Calculated properties

## ordered CdSe0.5S0.5 (space group P3m1, no. 156)
HSE06+D3 results
V/N: 26.1 Å³ per atom

## AgCrP2S6 (space group C2/c, no. 15)
r²SCAN+rVV10 results
V/N: 20.2 Å³ per atom
lab value: AgCrP2S6 (P2/c): volume = 20.25 Å³/atom (293 K, diffraction)

## YMg4Pd (space group Pmma, no. 51), B interstitial (B_i)
r²SCAN results
binding energy of a single interstitial B atom: -0.82 eV
effective volume of one added boron atom: 6.2 Å^3
change in total magnetization of the cell upon insertion of one B atom: 0.00 μB

## Bi3Te2S2 (space group C2/m, no. 12)
r²SCAN+rVV10 results
V/N: 32.1 Å³ per atom

## CeNi4In (space group F-43m, no. 216)
r²SCAN results
remark: the magnetic order is undecided
magnetization M: 0.06 μ_B/atom

## LiMg2Ag2(131) slab (space group Cmcm, no. 63)
r²SCAN results
surface energy per unit area: 0.89 J/m²

## cubic spinel ZnAl2S4, neutral vacant Zn site (Va_Zn)
r²SCAN results
change in net magnetic moment per vacancy: 1.97 μB

## Pd9GaSn2 (space group I4mm, no. 107), Si interstitial (Si_i)
r²SCAN results
remark: with the framework broken
binding energy of a single interstitial Si atom: -0.29 eV

## γ-CuBr (space group F-43m)
r²SCAN+rVV10 results
modulus of rigidity: 11 GPa
Young modulus: 30 GPa

## Sc2GeS (space group I41/amd, no. 141)
r²SCAN+rVV10 results
density ρ: 4.20 g/cm3
E_compound − E_competing phases: 7 meV per atom
cohesive energy: 5.46 eV per atom
electronic density of states at the Fermi level N(E_F): 0.16 per eV per atom

## rhombohedral BiFeO3 (space group R3c, no. 161)
r²SCANh results
E_f: -1.53 eV per atom

## Sr3Al2O6 (space group R-3m, no. 166)
r²SCAN results
magnetization M: 0.00 μ_B/atom

## Sr3B2N4 (space group Pm-3m)
r²SCAN results
E_f: -1.28 eV per atom

## Tm2Cu2Pb(201) slab (space group P4/mbm, no. 127), slab: large
r²SCAN results
adsorption energy of H2O calculated with the r²SCAN functional: -1.01 eV
adsorption energy of NH3 calculated with the r²SCAN functional: -1.18 eV
H2O adsorption energy minus NH3 adsorption energy with the r2SCAN meta-GGA functional: 0.17 eV

## Dion–Jacobson layered perovskite CsBa2Ta3O10
r²SCAN results
B_0: 98 GPa

## Th3P4-type Hf3N4
r²SCAN results
E_f: -1.79 eV per atom